C3H6N10O (P21/c): calculated and measured properties

Volume
- calculated, r²SCAN+rVV10: 9.59 Å³/atom
- experiment: 10.10 Å³/atom (293 K, diffraction)